At the r²SCAN level, a Se substitutional on Sb (Se_Sb) (site 2 of 5) in Ga₆InAs₂Sb₅ [R3m, No. 160] (with 20% selenium) shows a lattice parameter a of 4.314 angstrom, a c lattice constant of 72.15 angstrom, a ⟨dNN⟩ (dopant site, 4-fold coordination) of 2.558 angstrom and a relative variation of the volume per atom of -0.853 %.
At the PBE+D3(BJ) level, SnTi₂ZrTe₈ [P2/m, No. 10] shows a lattice parameter a of 6.378 angstrom, a unit-cell parameter b of 7.801 angstrom and a c lattice constant of 6.774 angstrom.
At the r²SCAN level, Hf₆CN₅ [C2/m, No. 12] shows a lattice parameter a of 13.97 angstrom, a unit-cell parameter b of 3.209 angstrom, a c lattice constant of 6.404 angstrom, a volumetric mass density of 13.70 g/cm³, a mean nearest-neighbour distance of 2.242 angstrom and a conventional unit cell angle β of 103.3 °.
According to rev-vdW-DF2, a Fe substitutional on Ti (Fe_Ti) in MoTiS₃Te [P3m1, No. 156] (1 out of 4) (remark: doubtful) has a lattice parameter a of 3.267 angstrom, a c lattice constant of 12.73 angstrom, a ⟨dNN⟩ (dopant site, 3-fold coordination) of 2.337 angstrom and a relative variation of the volume per atom of -2.355 %.
According to PBEsol, an As substitutional on Si (As_Si) in ordered Si₀.₅Ge₀.₅ [Iba2, No. 45] (with 25% arsenic) has a lattice parameter a of 6.825 angstrom, a unit-cell parameter b of 6.837 angstrom, a c lattice constant of 6.854 angstrom, a ⟨dNN⟩ (dopant site, 4-fold coordination) of 2.487 angstrom and a relative variation of the volume per atom of 3.045 %.
At the PBE+D3(BJ) level, a P substitutional on Se (P_Se) (site 4 of 4) in ordered W₀.₂₅Mo₀.₇₅SSe [P3m1, No. 156] (with 25% phosphorus) shows a lattice parameter a of 3.207 angstrom, a c lattice constant of 24.42 angstrom, a ⟨dNN⟩ (dopant site, 3-fold coordination) of 2.403 angstrom and a relative variation of the volume per atom of -1.953 %.
According to PBE, CuZnSe2 [R3m] has a lattice parameter a of 3.963 angstrom and a c lattice constant of 19.59 angstrom.
At the LDA level, a W substitutional on Nb (W_Nb) in NbTi₃N₄ [R3̄m, No. 166] (1 out of 4) shows a lattice parameter a of 2.968 angstrom, a c lattice constant of 29.53 angstrom, a ⟨dNN⟩ (dopant site, 6-fold coordination) of 2.160 angstrom and a relative variation of the volume per atom of -0.361 %.
According to PBEsol, a Sb substitutional on Si (Sb_Si) (next to 3 Ge and 1 Si) in ordered Si₀.₆₂₅Ge₀.₃₇₅ [P4̄3m, No. 215] (with 10% antimony) has a lattice parameter a of 5.574 angstrom, a ⟨dNN⟩ (dopant site, 4-fold coordination) of 2.595 angstrom and a relative variation of the volume per atom of 3.451 %.
At the LDA level, an Al substitutional on In (Al_In) in Ga₂InSb₃ [I4̄m2, No. 119] (1 out of 5) shows a lattice parameter a of 4.356 angstrom, a c lattice constant of 18.59 angstrom, a ⟨dNN⟩ (dopant site, 4-fold coordination) of 2.650 angstrom and a relative variation of the volume per atom of -1.087 %.
At the PBE level, a C substitutional on P (C_P) in antifluorite diiridium phosphide (1 out of 8) shows a lattice parameter a of 5.564 angstrom, a ⟨dNN⟩ (dopant site, 8-fold coordination) of 2.337 angstrom and a relative variation of the volume per atom of -1.388 %.
At the PBE level, TlAgTe [Pnma, No. 62] shows a lattice parameter a of 8.757 angstrom, a unit-cell parameter b of 4.919 angstrom, a c lattice constant of 8.036 angstrom, a volumetric mass density of 8.439 g/cm³, a mean nearest-neighbour distance of 3.010 angstrom and a shortest interatomic distance of 2.829 angstrom. In experiments on it, a = 8.775, b = 4.867, c = 7.763 Å (diffraction, on the paper's own axes).
At the PBE+D3(BJ) level, a Ge substitutional on In (Ge_In) in InSbTe₃ [P1̄, No. 2] (1 out of 6) shows a lattice parameter a of 4.225 angstrom, a unit-cell parameter b of 7.353 angstrom, a c lattice constant of 10.11 angstrom, a ⟨dNN⟩ (dopant site, 6-fold coordination) of 3.003 angstrom and a relative variation of the volume per atom of -0.772 %.
According to PBE, a S substitutional on P (S_P) in PtBaP [P2₁3, No. 198] (1 out of 8) has a lattice parameter a of 6.605 angstrom, a ⟨dNN⟩ (dopant site, 3-fold coordination) of 2.534 angstrom and a relative variation of the volume per atom of 0.412 %.
According to PBEsol, molybdenum phosphide [P3m1, No. 156] (biaxially strained by +2.4% in the (0001) plane) has a lattice parameter a of 3.285 angstrom and a c lattice constant of 3.122 angstrom.
According to PBE, Co2ZrSi2 [Fmmm] (under -1% of biaxial strain in the (110) plane (on the ordered crystal's own axes)) has a lattice parameter a of 5.239 angstrom, a unit-cell parameter b of 5.324 angstrom and a c lattice constant of 9.578 angstrom.
According to PBE+D3(BJ), Br substituting for Se in MoSeTe [P-6m2] (1 in 8) has a lattice parameter a of 3.395 angstrom, a c lattice constant of 13.20 angstrom, a ⟨dNN⟩ (dopant site, 3-fold coordination) of 2.642 angstrom and a relative variation of the volume per atom of 0.623 %.
According to PBEsol, an Al substitutional on Si (Al_Si) in B20 cobalt monosilicide [P2₁3, No. 198] (with 25% aluminum) has a lattice parameter a of 4.437 angstrom, a ⟨dNN⟩ (dopant site, 13-fold coordination) of 2.553 angstrom and a relative variation of the volume per atom of 2.652 %.
At the r²SCAN level, a Ni substitutional on Pt (Ni_Pt) in yttrium platinum bismuthide [F4̄3m, No. 216] (1 out of 8) shows a lattice parameter a of 6.679 angstrom, a ⟨dNN⟩ (dopant site, 8-fold coordination) of 2.844 angstrom and a relative variation of the volume per atom of -1.192 %.
At the LDA level, C substituting for N (next to 4 In and 2 Y) in YIn3N4 [Pm-3m] (1 in 16) shows a lattice parameter a of 4.681 angstrom, a ⟨dNN⟩ (dopant site, 6-fold coordination) of 2.345 angstrom and a relative variation of the volume per atom of 0.550 %.
According to PBEsol, PbNi₄CaSi₂ [P6̄m2, No. 187] has a lattice parameter a of 3.895 angstrom and a c lattice constant of 9.457 angstrom.
According to PBE, Zn substituting for Si (next to 6 Si, 2 Ta, 1 Ti and 3 W) in TiW2TaSi4 [Pmm2] (12.5% Zn) has a lattice parameter a of 2.973 angstrom, a unit-cell parameter b of 7.980 angstrom, a c lattice constant of 5.153 angstrom, a ⟨dNN⟩ (dopant site, 12-fold coordination) of 2.845 angstrom and a relative variation of the volume per atom of 0.219 %.
At the r²SCAN level, a Nb substitutional on Mo (Nb_Mo) in Mo₂WC₃ [P6̄m2, No. 187] (1 out of 8) shows a lattice parameter a of 2.924 angstrom, a c lattice constant of 8.503 angstrom, a ⟨dNN⟩ (dopant site, 6-fold coordination) of 2.234 angstrom and a relative variation of the volume per atom of 0.831 %.
According to PBE, an In substitutional on Si (In_Si) (next to 2 Hf, 6 Si and 4 Ti) in ordered Hf₀.₂₅Ti₀.₇₅Si₂ [Amm2, No. 38] (with 6.25% indium) has a lattice parameter a of 7.278 angstrom, a unit-cell parameter b of 3.617 angstrom, a c lattice constant of 13.94 angstrom, a ⟨dNN⟩ (dopant site, 12-fold coordination) of 2.878 angstrom and a relative variation of the volume per atom of 2.736 %.
According to PBE, germanium telluride [Pnma, No. 62] has a lattice parameter a of 12.12 angstrom, a unit-cell parameter b of 4.230 angstrom, a c lattice constant of 4.308 angstrom, a volumetric mass density of 6.024 g/cm³, a mean nearest-neighbour distance of 2.879 angstrom and a shortest interatomic distance of 2.879 angstrom. As measured, GeTe (R3m) has a density of 6.14 g/cm³.
According to PBEsol, Al₅Mg₂ [I4/mmm, No. 139] has a lattice parameter a of 2.907 angstrom and a c lattice constant of 29.29 angstrom.
According to PBEsol, S substituting for Te (next to 3 Cd and 1 Mg) in MgCd5Se3Te3 [P3m1] (1 in 9) has a lattice parameter a of 4.415 angstrom, a c lattice constant of 21.60 angstrom, a ⟨dNN⟩ (dopant site, 4-fold coordination) of 2.526 angstrom and a relative variation of the volume per atom of -1.914 %.
According to PBEsol, substitutional Fe (Fe_Pd) in face-centered cubic palladium (1 out of 27) has a lattice parameter a of 3.865 angstrom, a ⟨dNN⟩ (dopant site, 12-fold coordination) of 2.697 angstrom and a relative variation of the volume per atom of -0.989 %.
According to PBE, a Sn substitutional on Ga (Sn_Ga) in GaInO₃ [P6₃/mmc, No. 194] (1 out of 6) has a lattice parameter a of 3.408 angstrom, a c lattice constant of 12.31 angstrom, a ⟨dNN⟩ (dopant site, 5-fold coordination) of 2.062 angstrom and a relative variation of the volume per atom of 3.420 %.
At the LDA level, GaIn₂P₂As [Imm2, No. 44] shows a lattice parameter a of 4.072 angstrom, a unit-cell parameter b of 12.17 angstrom and a c lattice constant of 5.765 angstrom.
According to PBEsol, TaTi7Si8 [Pmmm] has a lattice parameter a of 3.577 angstrom, a unit-cell parameter b of 7.577 angstrom and a c lattice constant of 8.441 angstrom.
According to PBE, CZTS [I4̄, No. 82] has a lattice parameter a of 5.477 angstrom and a c lattice constant of 10.93 angstrom. Experiment gives Cu2ZnSnS4 (I-4) a = 5.428 Å (kesterite).